We ran CHGNet 0.3.0 (machine-learned potential) on cubic perovskite cesium germanium iodide and found that its mean atomic volume is 43.6 Å3/atom. Experiment gives CsGeI3 (R3m) a volume of 42.79 Å³/atom (293 K, diffraction).
We ran MACE-MPA-0 (machine-learned potential) on In2AlP3 [P3m1] and found that its mean atomic volume is 24.6 Å3/atom.
We ran DFT-PBE on CoNiGeSi [Pm] (-1% biaxial strain in the (001) plane) and found that its mean atomic volume is 12.7 Å3/atom.
When orthorhombic In2Cu [No. 38] (under 1 GPa pressure) is calculated with PET-OMAD-S (machine-learned potential), the mean atomic volume is 21.0 Å3/atom.
When 21R-silicon carbide (under uniaxial strain of +1% in the [0001] direction) is calculated with DFT-PBEsol, the mean atomic volume is 10.4 Å3/atom. Measurements on unstrained SiC (P3m1) find a volume of 10.35 Å³/atom (diffraction).
When monoclinic Na2PbO2 (sodium plumbite) [No. 15] is calculated with SCAN, the mean atomic volume is 19.0 Å3/atom.
When rhombohedral Al2InScO6 [No. 146] (biaxially strained by +1% in the (11-20) plane) is calculated with RPBE, the mean atomic volume is 10.6 Å3/atom.
When zinc-blende gallium nitride [No. 216] (under 4 GPa pressure) is calculated with DFT-PBE, the mean atomic volume is 11.5 Å3/atom. Experimentally, GaN (P63mc) at ambient pressure has a volume of 11.52 Å³/atom (diffraction).
When monoclinic CoCdCl4 [No. 12] (biaxially strained by +2.4% in the (100) plane) is calculated with rev-vdW-DF2, the mean atomic volume is 23.1 Å3/atom.
We ran DFT-r2SCAN on Y2AlN3 [P63mc] and found that its mean atomic volume is 15.6 Å3/atom.
When cubic Hg2Na [No. 227] is calculated with DFT-r2SCAN, the mean atomic volume is 26.0 Å3/atom. Experimentally, Hg2Na (P6/mmm) has a volume of 23.58 Å³/atom (diffraction).
We ran DFT (LDA) on 2H-copper gallium oxide [No. 194] (biaxially strained by +1.6% in the (0001) plane) and found that its mean atomic volume is 11.0 Å3/atom. Measurements on unstrained CuGaO2 (R-3m) find a volume of 11.32 Å³/atom (diffraction).